Computed values

Crystal  Symmetry  System  Method  Remark  Volume per atom [Å³ per atom]  experiment
BaGaH5  F-43m  -  r²SCAN  -  12.2  -
MgHg2Te3  Cm  -  r²SCAN  -  34.9  -
VNi8  I4/mmm  -  GGA-PBEsol  -  10.5  -
Sc3ZnAl2  P4/mmm  -1.5% biaxial strain in the (110) plane  MACE-MPA-0 (machine-learned potential)  -  18.8  -
PS  C2/c  at 1 GPa  PET-MAD-S 1.6+D3(BJ) (machine-learned potential)  doubtful: it relaxed to a cell whose proportions differ from the given one's by over 8%  21.9  PS (C2/c) at ambient pressure: volume 23.57 Å³/atom (diffraction)
theta-Al2O3  C2/m  +0.8% uniaxial strain along [100]  rigid-ion Morse (force field)  -  9.0  unstrained Al2O3 (C2/m): volume 9.37 Å³/atom (diffraction)
AgSeO3  P21/m  -  HSE  -  12.7  -
Y2CrN3  C2/m  -  GGA-PBEsol  -  12.6  -
L12 MnNi3  -  -  r²SCAN+rVV10  -  11.1  volume 11.60 Å³/atom (diffraction)
NaBaCaAgBr6  R3  -  rev-vdW-DF2  -  33.1  -
CdAl2SeTe3  P1  -  PET-OMat-S (machine-learned potential)  -  32.1  -
Ca3PBr3  Pm-3m  -  SCAN+rVV10  -  28.5  -
CsAlSbH  R3m  -  r²SCAN  -  29.6  -
W5Al  P4/mmm  -  GGA-PBEsol  -  15.5  -
CaIrRuGe2  I-4m2  -  GGA-PBEsol  -  17.7  -
ordered Cs0.75Na0.25Au  Pm-3m  -  r²SCAN-L  -  44.6  -
Ru2PtNi  Cmmm  -  AM05  -  13.0  -
Pt3Rh  Pm-3m  -  r²SCAN  -  14.9  -
CrAu5  Cmmm  -2.25% biaxial strain in the (001) plane  HSEsol  -  16.5  -
SeTe2  P1  -0.5% biaxial strain in the (001) plane  r²SCAN+D3(BJ)  -  31.3  -
ordered Ta0.5Nb0.5P  Pmm2  +0.75% biaxial strain in the (010) plane  HSE  -  15.8  -
SO2  P2_12_12_1  -  PET-OMat-S+D3(BJ) (machine-learned potential)  -  17.7  SO2 (Aea2): volume 18.45 Å³/atom (143 K, diffraction)
Hf4IrAu  P4/mmm  +3% uniaxial strain along [001]  r²SCAN  -  19.7  -
AgCu3Al2  Cmmm  -  SevenNet-0 (machine-learned potential)  -  13.8  -
BaMgAl3  I-4m2  -  AM05  -  24.4  -
InAl2N3  P3m1  -1% uniaxial strain along [0001]  WC  -  12.0  -
Al2S3  I41md  -  DFT-LDA  -  22.7  -
BeO2  Pa-3  -1% biaxial strain in the (001) plane  r²SCAN  -  6.4  -
chalcopyrite AgInS2  -  -  DFT-LDA  -  23.4  volume 24.16 Å³/atom (diffraction)
Y2IrPdC  P4/mmm  -  GGA-PBEsol  -  18.4  -
SiGe  P-3m1  -  r²SCAN  -  21.3  -
SnGe2C  R3m  +2% biaxial strain in the (0001) plane  PET-OMAD-S (machine-learned potential)  -  19.7  -